Calculated properties

## Pb3CdS4 (C2/m)
r2SCAN+rVV10 results
E_f: -0.68 eV per atom

## NbCoSi(210) surface (Pnma), non-spin-polarized
r²SCAN results
E_vac − EF: 4.63 eV

## CaLa2SnO6 (P21/c)
HSE results
theoretical band gap Eg: 5.93 eV

## RbGaSe3 (Cc)
r2SCAN+rVV10 results
theoretical band gap Eg: 1.88 eV

## NaCo3O6 (C2/m)
GGA-PBEsol results
E_surf for the lowest-energy termination of the most easily formed face: 0.32 J m-2
work function of the most stable termination of the lowest-energy surface: 7.34 eV

## Na14Cd3Sb4O20 (P1)
a learned potential, on a structure that the potential relaxed and DFT didn't results
volume after relaxation with a machine-learning interatomic potential instead of DFT: 12.11 Å3/atom
E_f (MLIP energy and geometry, not DFT-relaxed): -1.777 eV per atom
ML-potential decomposition energy (negative if stable, structure relaxed by the potential and not by DFT): 24 meV/atom

## La8Bi7O28(AsO4) (P2)
r²SCAN results
E_f: -2.19 eV per atom

## La5Nd3O12 (P3m1)
HSE results
V/N: 16.0 Å3/atom

## W8Fe2Al (Cmmm)
r²SCAN results
calculated density: 16.04 g/cc
E_hull (compound itself excluded from the hull): 71 meV/atom
cohesive energy Ec: 6.96 eV per atom
total DOS at the Fermi energy: 0.42 per eV per atom

## AlTe (C2/m)
r²SCAN results
r2SCAN high-frequency relative permittivity: 7.03

## Zn4Ti3Ge3O16(10-1) surface (P-1)
r²SCAN results
E_surf: 1.00 J m-2

## Fe3Cd (P42/mcm)
r²SCAN results
bulk modulus: 123 GPa

## LaBi11AuTa3O28(011) surface (P1)
r²SCAN results
remark: may be polar
E_surf: 0.68 J m-2

## Hf2TiOs2Pd2 (I4/mmm)
GGA-PBEsol results
V/N: 15.9 Å3/atom

## LaSbS3 (P21/c)
r2SCAN+rVV10 results
total magnetic moment per atom: 0.00 μB per atom

## PbHf2GeO8 (I-42m)
HSE results
theoretical band gap Eg: 2.64 eV

## Cd2TiTe4 (I-4)
r2SCAN+rVV10 results
V/N: 33.7 Å3/atom

## HfSnS3 (Pnma)
r2SCAN+rVV10 results
V/N: 23.7 Å3/atom
experiment: volume = 23.42 Å³/atom (diffraction)

## In3GaO6 (Pna21), (011) surface
r²SCAN results
remark: may be polar
E_surf: 1.22 J m-2

## NaZnP (P63/mmc)
r²SCAN results
E_f: -0.56 eV per atom

## Ti7Pd11In2 (Imm2)
r²SCAN results
calculated density: 9.09 g/cc
E_hull (compound itself excluded from the hull): 9 meV/atom
cohesive energy Ec: 4.74 eV per atom
total DOS at the Fermi energy: 0.74 per eV per atom

## Lu4Cu3Ag(321) surface (Im-3m)
r²SCAN results
E_surf: 1.36 J m-2

## SmCo2Si2 (I4/mmm)
r²SCAN results
bulk modulus: 150 GPa

## Sc6Hf4C8Bi (P2/m)
r²SCAN results
elastic shear modulus: 64 GPa
Young's modulus E: 163 GPa